Calculated properties

At the LDA level, V3W (Fm-3m) shows a volume of 13.3 Å³/atom.
At the PBEsol level, KAuCl2 (C2/m) shows a mean electronic relative permittivity of 2.437 and a long-wavelength refractive index (mean over directions) of 1.561.
At the rVV10 level, tetragonal Sc2PdAg (#123) shows a calculated band gap of 0.00 eV.
According to MACE-MPA-0 (machine-learned potential), tetragonal Rb6Au4BrCl (#139) has an energy of formation of -0.83 eV/atom.
According to PBEsol, monoclinic FrGaS2 (#15) (remark: without LO-TO splitting) has a top optical phonon of 383 cm-1.
At the LDA level, trigonal NaCaLaF6 (#143) ((0001) biaxial strain, ε = -2%) shows a volume of 12.2 Å³/atom.
At the WC level, KNa2Au3P2 (R-3m) shows a volume of 23.1 Å³/atom.
According to MVS, rhombohedral copper indium ditelluride (#160) has a calculated band gap of 0.18 eV. Experiment gives CuInTe2 (I-42d) a band gap of 0.95 eV.
At the HSE06 level, rhombohedral In7P6Sb (#160) (+4.5% shear, axes [1-100] and [11-20]) shows a calculated band gap of 0.00 eV.
At the PET-OMat-S (machine-learned potential) level, orthorhombic VWIrCu (#47) shows a bulk modulus of 241 GPa.
At the r2SCAN level, trigonal NbWSiC3 (#156) ((10-10) biaxial strain, ε = +1.6%) shows a volume of 12.7 Å³/atom.
At the DSH+SOC level, monoclinic HfTiRuPtSb2 (#9) (+2.4% strain along the [010] axis, no transverse cell relaxation) shows a calculated smallest direct gap of 1.379 eV.
At the PBEsol level, hexagonal Ta2VC (#194) (remark: without LO-TO splitting) shows a top optical phonon of 672 cm-1.
At the OFR2 level, monoclinic TaIr5 (#10) shows a calculated band gap of 0.00 eV.
At the PBEsol level, tetragonal SrPbBr2Cl2 (#115) shows a volume of 30.0 Å³/atom.
According to LDA, cubic Ca4Te3O (#221) has a hole mass (harmonic mean over directions) of 0.411 m_e, a shear modulus (Hill average) of 31.06 GPa, a Young's modulus (Hill average) of 77.00 GPa, a highest zone-centre vibration of the computed cell of 242.8 cm⁻¹, a Poisson's ratio (Hill average) of 0.240 and a longitudinal speed of sound in a polycrystal of 4.579 km/s.